Simulation summary

Ti3MoCo2, (101) surface slab, approx. thickness: 9 Å, orientation: {310} (parent cubic basis), substitution: Ru for outermost Co
functional: GGA-PBEsol
density of states within about 0.2 eV of the Fermi level: 1.070 states/eV per atom
spin polarisation near the Fermi level: 2.60 %
largest spin moment on one atom: 0.078 μB

tetragonal Sn2TiO4 [P42/mbc, tetragonal], W substituting for Ti, 1 in every 4 substituted
functional: r2SCAN+D3(BJ)
calculated gap between filled and empty levels: 0.000 eV

L21 NbCo2Al
functional: r²SCAN
density of states within about 0.2 eV of the Fermi level: 0.208 states/eV per atom
mean Fermi velocity: 4.518 10⁵ m/s
spin polarisation near the Fermi level: 99.98 %
largest spin moment on one atom: 1.166 μB
observed: ordered moment = 0.67 μB (for Co)

tetragonal TiNb [I4/mmm, tetragonal], (110) surface, film 11.4 angstroms in thickness
functional: r²SCAN
surface energy: 2.02 J/m²

orthorhombic Zn2TiO4 [Imma, orthorhombic], Ga substituting for Zn (4-fold site), 1 in every 8 substituted
functional: r²SCAN
lattice constant a: 5.945 Å
lattice constant b: 5.932 Å
lattice constant c: 8.574 Å
mean distance from the doped site to its 4 nearest neighbours: 1.881 Å
change in volume per atom: -0.483 %

hexagonal Y5Sb3 [P63/mcm, hexagonal]
functional: AM05
density of states within about 0.4 eV of the Fermi level: 0.796 states/eV per atom

orthorhombic TiPdAu2 [Pmmn, orthorhombic]
functional: HLE17
density of states within about 0.2 eV of the Fermi level: 0.859 states/eV per atom

monoclinic Li5GaS4 [P21/m, monoclinic], Se substituting for S (site 1 of 3), 1 in every 16 substituted
functional: BEEF-vdW
calculated widest gap near the Fermi level: 2.949 eV
calculated gap between filled and empty levels: 2.949 eV

La2Co4Ge3As [P4mm], neutral As interstitial, 30-atom cell
functional: r²SCAN
density of states within about 0.4 eV of the Fermi level: 0.558 states/eV per atom
spin polarisation near the Fermi level: -10.10 %
net spin moment of the cell: 10.12 μB
largest spin moment on one atom: 1.058 μB

monoclinic Na2AcYSe4 [P2/m, monoclinic], neutral Se vacancy (next to 2 Ac, 3 Na and 1 Y), 32-atom simulation cell
functional: r2SCAN0
calculated widest gap near the Fermi level: 2.058 eV
calculated gap between filled and empty levels: 1.380 eV
net spin moment of the cell: 0.000 μB
largest spin moment on one atom: 0.137 μB

tetragonal PtAu5Ag4 [P4/mmm, tetragonal], Cd substituting for Ag (site 1 of 2), 1 in every 16 substituted
functional: GGA-PBEsol
density of states within about 0.4 eV of the Fermi level: 0.363 states/eV per atom

Ni8Ge [I4/mmm], neutral Ni vacancy (next to 2 Ge and 10 Ni), 27-atom cell
functional: r2SCAN+rVV10
remark: doubtful: the average over energy may be far from the value at the Fermi level itself, and can even change the other way
spin polarisation near the Fermi level: -58.48 %